cotunnite (PbCl2) (Pnma)
functional: HSE06@PBE
calculated minimum direct energy gap: 4.898 eV
measured: band gap = 4.88 eV (orthorhombic, 298 K)

Al₄Ti (C2/m), (110) surface plane, 9.0 Å thick layer
functional: PBEsol
DOS near EF (about ±0.2 eV): 0.670 states/eV per atom

WSSe (P-3m1), atomically thin sheet, layer number N = 1
functional: PBE+D3(BJ)
cleaving energy: 0.57 J/m2

alpha-Sr3P2O8 (R-3m), F substituting for O (2-fold site), 12.5% F
functional: HSE06@PBE
remark: doubtful
calculated widest band gap in the vicinity of the Fermi level: 2.278 eV

Sn₃TiS₈ (R-3m), neutral H interstitial defect (Hᵢ), 24-atom supercell, referenced to the pure elements
functional: PBE
formation energy E_f: -0.10 eV

ReHgO₃ (Pm-3m)
functional: PBEsol
DOS near EF (about ±0.4 eV): 0.550 states/eV per atom

alpha-germanium(II) selenide (Pnma)
functional: HSE06@PBE
calculated bandgap energy: 1.16 eV
measured: band gap = 1.08 eV (powder, optical reflectance)

PbSnO2 (I-4m2), sheet, 2 layers
functional: r2SCAN+rVV10
calculated minimum direct energy gap: 1.538 eV

AuPt₃ (C2/c), (001) surface plane, 6.9 Å thick layer
functional: PBEsol
mean nearest-neighbour distance: 2.744 Å
slab thickness between the outermost nuclei: 4.923 Å
shortest nearest-neighbor distance: 2.710 Å

ditantalum pentoxide (Cmmm), Cl dopant on an O site (ClO) (site 1 of 3), 10% Cl doping
functional: r2SCAN
a-axis lattice constant: 3.808 Å
cell parameter along the b axis: 12.94 Å
cell length c: 4.224 Å
mean dopant-site bond length (CN = 2): 2.409 Å
per-atom volume change ΔV/V0: 7.220 %

ZnMg₃F₈ (Pmmm), Al dopant on a Mg site (AlMg) (site 3 of 3), 1/9 substitution
functional: PBE
remark: doubtful
total magnetic moment per cell: 0.159 Bohr magnetons
largest on-site spin moment: 0.021 Bohr magnetons

Cu₃Fe (P4/mmm), (110) surface plane, 5.4 Å thick layer
functional: PBE
DOS near EF (about ±0.2 eV): 0.731 states/eV per atom
electron spin polarization in an energy window around EF: -53.24 %
largest on-site spin moment: 2.950 Bohr magnetons

NaCl-type strontium monotelluride, (110) surface plane, 9.5 Å thick layer
functional: WC
surface energy γ: 0.68 J/m2

lithium metagallate (P4/mmm), (110) surface plane, 8.5 Å thick layer
functional: PBE+D3(BJ)
calculated minimum direct energy gap: 1.066 eV
measured: bulk LiGaO2 (Pna21): band gap = 5.6 eV (powder, optical band gap)

A15 triniobium germanide, As dopant on a Ge site (AsGe), 1/8 substitution
functional: PBEsol
substitutional energy: -0.34 eV

caesium triiodide (Pnma), (010) surface plane, 17.0 Å thick layer
functional: SCAN
ionisation energy: 5.84 eV

Co₄Fe (I4/mmm)
functional: EAM (force field)
compression modulus: 163 GPa

tetragonal silicon(IV) sulfide (I-42d), (110) surface plane, 17.1 Å thick layer
functional: PBEsol
EA: 3.98 eV

kyanite (Al2SiO5) (P-1), neutral Si vacancy (site 1 of 2), 32-atom cell
functional: HSE06@PBE
calculated widest band gap in the vicinity of the Fermi level: 3.864 eV
calculated ε(lowest unoccupied) − ε(highest occupied): 1.992 eV
total magnetic moment per cell: 4 Bohr magnetons
largest on-site spin moment: 0.515 Bohr magnetons
measured: undoped Al2SiO5 (kyanite, P-1): band gap = 9.4 eV (300 K, normal-incidence specular reflectance)

Li₂SiGeO₅ (Cc)
functional: SevenNet-0+D3(BJ) (machine-learned potential)
E_f: -2.32 eV per atom

In4Se3S (P3m1), As substituting for S, 1 in 4
functional: PBE+D3(BJ)
a-axis lattice constant: 4.024 Å
cell length c: 16.52 Å
mean dopant-site bond length (CN = 3): 2.610 Å
per-atom volume change ΔV/V0: 0.312 %

Ge₅S₂Te₃ (Cm), (010) surface plane, 8.0 Å thick layer
functional: PBEsol
mean nearest-neighbour distance: 2.578 Å
slab thickness between the outermost nuclei: 6.480 Å
shortest nearest-neighbor distance: 2.425 Å

SbSeI (Pnma)
functional: r2SCAN
calculated widest band gap in the vicinity of the Fermi level: 1.593 eV
calculated ε(lowest unoccupied) − ε(highest occupied): 1.593 eV
measured: band gap = 1.61 eV (SbSI type)

MoW₃O₁₂ (Amm2), F dopant on an O site (FO) (site 1 of 5), 1/24 substitution
functional: PBE
a-axis lattice constant: 5.350 Å
cell parameter along the b axis: 10.70 Å
per-atom volume change ΔV/V0: -0.951 %